* K2YO6I [Fm-3m], +2% biaxial strain in the (001) plane: MACE-MPA-0 (machine-learned potential) volume 15.1 Å³/atom
* tetragonal Sr2Cu2CoO2S2 [No. 139]: r2SCAN (remark: doubtful: the run may have ended in a false, metastable or unconverged electronic or spin state) volume 15.6 Å³/atom; vs expt.: volume 15.68 Å³/atom (diffraction)
* TaRu3 [P63/mmc]: SevenNet-l3i5 (machine-learned potential) volume 14.9 Å³/atom
* ilmenite-type MgGeO3 [R-3], -0.5% uniaxial strain along [0001]: PET-OMat-S (machine-learned potential) volume 10.1 Å³/atom; vs expt.: unstrained MgGeO3 (R-3): volume 9.67 Å³/atom (diffraction)
* orthorhombic W [No. 66]: PET-OMat-S (machine-learned potential) volume 16.6 Å³/atom; vs expt.: W (Im-3m): volume 15.85 Å³/atom (diffraction)
* cubic TiV3CN3 [No. 221]: SevenNet-l3i5 (machine-learned potential) volume 8.9 Å³/atom
* monoclinic ordered Ba2Al0.5Ga0.5Te4 [No. 6]: HISS volume 37.0 Å³/atom
* Ga2AlBP4 [Amm2]: MACE-MPA-0 (machine-learned potential) volume 18.5 Å³/atom
* monoclinic ordered Na0.5Li1.5SrSe2 [No. 8]: r2SCAN volume 24.5 Å³/atom
* tetragonal Sr4SbTe2Cl [No. 139], +1.2% biaxial strain in the (100) plane: PBEsol volume 35.6 Å³/atom
* cubic HgO2 [No. 205], at 10 GPa: MACE-MPA-0 (machine-learned potential) volume 13.3 Å³/atom; vs expt.: HgO2 (Pbca) at ambient pressure: volume 14.62 Å³/atom (diffraction)
* seifertite (SiO2) [No. 60]: MACE-MPA-0 (machine-learned potential) volume 7.9 Å³/atom; vs expt.: SiO2 (P3121): volume 12.56 Å³/atom (diffraction)
* HgIn4Sb4S [R3m]: r2SCAN volume 33.6 Å³/atom
* rhombohedral RuPt2Al4 [No. 166], -2% uniaxial strain along [0001]: HSE06 volume 14.8 Å³/atom
* Si4C3Ge [P-43m], at 4 GPa: MS2 volume 12.4 Å³/atom
* monoclinic In3Se2S2 [No. 12], -1.5% biaxial strain in the (001) plane: PBEsol volume 22.9 Å³/atom
* SiC [Imm2]: HSE06 volume 11.2 Å³/atom; vs expt.: SiC (24-layer polytype, R3m): volume 10.37 Å³/atom (diffraction)
* MgZn3TeSe3 [Pm]: PET-MAD-S 1.6 (machine-learned potential) volume 25.0 Å³/atom
* stannite Cu2CdSnS4, +2.4% uniaxial strain along [100]: r2SCAN volume 21.3 Å³/atom
* orthorhombic W3Ti [No. 25]: r2SCAN+rVV10+SOC volume 16.0 Å³/atom
* BaZn2GeAs [I4mm]: HSE06 volume 22.6 Å³/atom
* K2TlGaSe6 [Cm]: B1WC volume 28.2 Å³/atom
* pseudobrookite-type Al2TiO5, +1% uniaxial strain along [001]: vdW-DF3-opt2 volume 10.4 Å³/atom
* orthorhombic Ta2O5 [No. 65]: SevenNet-0 (machine-learned potential) volume 14.1 Å³/atom; vs expt.: Ta2O5 (Pmmm): volume 12.73 Å³/atom (diffraction)